Calculated properties

AM05 gives V7Mo (P4/mmm) a calculated band gap of 0.0 eV.

PBEsol predicts that ReFe6Ge6 (P6/mmm) has a calculated band gap of 0.0 eV.

LDA predicts that Ga₄CO₄ (Cmc2₁) has a calculated band gap of 2.8 eV.

PBE0 predicts that Al₄B₃P₇ (Imm2) has a calculated band gap of 2.1 eV.

HSEsol gives AlScPt2Ga2 (P-3m1) a calculated band gap of 0.0 eV.

HSE06 predicts that LaMnSbO₆ (P312) (at 9 GPa) has a calculated band gap of 4.3 eV.

CAM-B3LYP gives KGaGeO₄ (I4̄) (I-4 order with 100% unlike pairs) a calculated band gap of 8.6 eV.

DD-r2SCANH predicts that Rb₂ZnF₂I₂ (I4/mmm) has a calculated band gap of 5.2 eV.

HSE06 gives Pt (platinum) (R3̄m) (+2% biaxial strain in the (0001) plane, other dimensions held) a calculated band gap of 0.0 eV. In the lab, unstrained Pt (phase not stated) shows a band gap of 0 eV (a metal, no gap).

r2SCAN gives BaSrRhGe (R3m) (-3% biaxial strain in the (0001) plane, other dimensions held) a calculated band gap of 0.0 eV.

HSE06 gives pyrochlore calcium pyrotantalate (-0.5% uniaxial strain along [110]) a calculated band gap of 3.8 eV.

HISS gives Li₂GeF₆ (lithium hexafluorogermanate) (P321) a calculated band gap of 10.4 eV.

PBEsol gives CaBi₂O₆ (P3̄1m) (-1% biaxial strain in the (10-10) plane) a calculated band gap of 1.1 eV.

HSE06 gives HfRuRhIn (P4̄3m) (+3% biaxial strain in the (111) plane) a calculated band gap of 0.0 eV.

GW (G₀W₀@PBEsol) gives ordered Mg₀.₅Zn₀.₅Se (R3m) (+2.4% biaxial strain in the (10-10) plane, other dimensions held) a calculated band gap of 2.4 eV.

HSEsol predicts that MoNi₃ (R3̄m) has a calculated band gap of 0.0 eV.

HSEsol+SOC predicts that Ni₃P₂ (P4̄m2) (on the lattice of Rh3P2) has a calculated band gap of 0.0 eV.

r2SCAN+D3(BJ) predicts that C10H10Fe (P21/c) (at 3 GPa) has a calculated band gap of 3.1 eV.

HSE06 gives CsMgF3 (Pm-3m) a calculated band gap of 9.0 eV.

HSE06+D3(BJ) predicts that C4H12Br6O4Ta2 (P-1) has a calculated band gap of 3.6 eV.

PBEsol gives Al5InNP3As2 (Pm) a calculated band gap of 0.0 eV.

TASK gives Hf₄InC₃ (P6₃/mmc) a calculated band gap of 0.0 eV.

LDA gives ordered LiNbSe₁.₅S₀.₅ (P3m1) a calculated band gap of 0.6 eV.

HSE06+D3 gives LiO2Br (P42/ncm) a calculated band gap of 3.2 eV.

PBEsol predicts that Sr₂CaMgCu₄P₄ (C2/m) has a calculated band gap of 0.0 eV.

HSE06+D3 predicts that ordered W₀.₅Mo₀.₅S₀.₅Te₁.₂₅Se₀.₂₅ (Cm) has a calculated band gap of 1.3 eV.

r2SCAN gives Sr₂CaHf₃O₉ (Pm) a calculated band gap of 4.8 eV.

SG4 predicts that La₄AsSe₇ (P4̄m2) (on the lattice of La4AsTe7) has a calculated band gap of 0.0 eV.

M06-HF gives PbSnS₂ (P2₁/m) a calculated band gap of 5.6 eV. In experiments on PbSnS2 (Pnma), the optical gap is 1.05 eV.

HSE06 predicts that Ag4SeF2 (I4/mmm) has a calculated band gap of 1.9 eV.

HSE06 predicts that RbKHgSb (P6₃mc) has a calculated band gap of 0.0 eV.

HSEsol gives In₂S₃ (indium(III) sulfide) (Pnma) a calculated band gap of 2.2 eV. When In2S3 (I41/amd) is measured, the band gap is 2.12 eV (powder, optical characterisation).